DFT results

W4Nb3 (R-3m) was studied in PET-OMAD-S (machine-learned potential), where its elastic modulus C44 equals 82.12 GPa, its isotropic Poisson ratio (VRH) equals 0.344, its polycrystalline longitudinal elastic wave velocity vl equals 4.758 km s⁻¹, its speed of sound (shear waves, polycrystal) equals 2.321 km s⁻¹ and its θD from elastic constants equals 305.3 K.
N2H8AtCl (F-43m) (at p = 3 GPa) was studied in r²SCAN+D3(BJ), where its static dielectric constant ε0 equals 7.0.
Within r²SCAN, Na2PbGeTeSe3 (Cm) is found to have a heat of formation of -0.76 eV/atom.
Within GW (G0W0 from PBE), tantalum trialuminide (Pm-3m) is found to have a calculated band gap of 0.00 eV. In the lab, TaAl3 (I4/mmm) shows a band gap of 0 eV (metallic, no gap).
Within PBEsol, TiSi3C4 (P-4m2) (remark: without LO-TO splitting) is found to have a maximum zone-center phonon frequency (no LO-TO splitting) of 854 cm⁻¹.
InCdBiBr5Cl (P1) was studied in HSE06, where its maximum zone-centre vibrational frequency of the computational cell equals 190.7 cm⁻¹ and its mixing energy relative to InCdBiCl6 and InCdBiBr6 in the P312 structure equals 0.695 meV per atom.
AgPb2Br5 (C2/c) was studied in PBEsol, where its average volume per atom equals 28.3 Å³/atom. As measured, it has a volume of 29.22 Å³/atom (diffraction).
Fe3Zn (P-6m2) was studied in r²SCAN, where its N(E) within ~0.2 eV of EF equals 0.742 states/eV per atom and its Fermi velocity averaged over the Fermi surface equals 2.900 10⁵ m/s.
VAu7 (Fm-3m) was studied in r²SCAN, where its N(E) within ~0.2 eV of EF equals 0.494 states/eV per atom, its electron spin polarization in an energy window around EF equals 26.88 % and its largest atomic spin magnetic moment equals 2.837 Bohr magnetons.
YBiO2Se (Cmcm) was studied in revTPSS, where its average electron effective mass equals 0.55 m₀.
Within LDA, tin monoxide (Pca21) is found to have a lowest optical phonon frequency at Γ (imaginary shown as negative) of 78.80 cm⁻¹.
Within PBEsol, BaAuGe3 (I4mm) (on the lattice of BaIrGe3) is found to have a N(E) within ~0.2 eV of EF of 0.216 states/eV per atom, a direction-averaged Drude plasma frequency of 5.095 eV, an ωp (basal plane) of 5.987 eV, a Drude plasma frequency for light polarized along c of 2.491 eV, an orientation-averaged ρλ product of 19.23 10⁻¹⁶ Ω m² and an in-plane ρ0 × λ (⊥ c) of 14.22 10⁻¹⁶ Ω m².
Within PBEsol, Ra2ZrSnO6 (Fm-3m) is found to have an average electron effective mass of 0.45 m₀.
ordered Ba0.5Sr1.5Zn (P4mm) (uniaxial ε_[001] = +2%, ε⊥ = 0) was studied in SevenNet-0 (machine-learned potential) (remark: without LO-TO splitting), where its maximum zone-center phonon frequency (no LO-TO splitting) equals 105 cm⁻¹.
Within HSE06, Sr3Li2Mg2P4 (P-3m1) is found to have a calculated band gap of 1.88 eV.
In2AlGa3N6 (P1) was studied in PBEsol, where its harmonic average of the effective mass of holes over crystal directions equals 0.333 m₀, its Hill shear modulus equals 85.61 GPa, its E_VRH equals 220.0 GPa, its isotropic Poisson ratio (VRH) equals 0.285 and its Vickers hardness HV from an empirical formula equals 12.93 GPa.
PtAlGe (F-43m) was studied in r²SCAN (remark: doubtful), where its N(E) within ~0.4 eV of EF equals 0.307 states/eV per atom.
Ti5Pd (Cmmm) was studied in LDA (remark: doubtful: it includes the strain energy of another functional's geometry), where its heat of formation equals -0.18 eV/atom.
Within r²SCAN, Mo2Si3C5 (R3m) ((0001)-plane biaxial strain: +2%) (remark: without LO-TO splitting) is found to have a maximum zone-center phonon frequency (no LO-TO splitting) of 836 cm⁻¹.
BaLu2Ag3 (P4/mmm) was studied in LDA, where its N(E) within ~0.2 eV of EF equals 0.633 states/eV per atom.
Cs2Rb2NaAg3S4 (Fmm2) was studied in PET-OMat-S (machine-learned potential), where its bulk modulus B0 equals 20 GPa.
ordered ScAl0.25Ga0.75 (Cm) (at p = 20 GPa) was studied in PBEsol, where its N(E) within ~0.2 eV of EF equals 1.082 states/eV per atom.
ordered Al0.5Ga0.5Se (Cm) was studied in PET-OMat-S+D3(BJ) (machine-learned potential), where its average volume per atom equals 24.7 Å³/atom.
MnSe (Cmc21) was studied in PBEsol+U, where its average volume per atom equals 25.7 Å³/atom. In experiments on MnSe (P63mc), the volume is 24.70 Å³/atom (diffraction).
Within PBEsol, NaPVO4 (I-4) (remark: doubtful: the cell is unstable against strain in DFT) is found to have an elastic modulus C11 of -363.2 GPa, an elastic modulus C12 of 512.6 GPa, an elastic modulus C13 of 37.45 GPa, an elastic modulus C33 of 49.08 GPa and an elastic modulus C44 of 10.83 GPa.
MgCdHgS3 (P3m1) was studied in PET-OMat-S (machine-learned potential) (remark: without LO-TO splitting), where its maximum zone-center phonon frequency (no LO-TO splitting) equals 336 cm⁻¹.
CaCu4Zn2 (I4/mmm) (with the lattice vectors of CaAg4Zn2) was studied in HSE06, where its calculated band gap equals 0.00 eV.
Within HSE12s, K2MoBr6 (R-3) is found to have a largest atomic spin magnetic moment of 1.670 Bohr magnetons.
InGaAsSb (Pmm2) (-4.5% uniaxial strain along [100]) was studied in LDA, where its lowest optical phonon frequency at Γ (imaginary shown as negative) equals 30.08 cm⁻¹.
Within HSE06, magnesium germanium arsenide (I-42d) (at p = 3 GPa) is found to have a calculated min. direct gap of 1.786 eV.
Mg2RuGa3 (R-3m) was studied in r²SCAN, where its lowest optical phonon frequency at Γ (imaginary shown as negative) equals 58.98 cm⁻¹.
Within mBEEF, NaCuC2 (P4/mmm) is found to have an average volume per atom of 17.4 Å³/atom.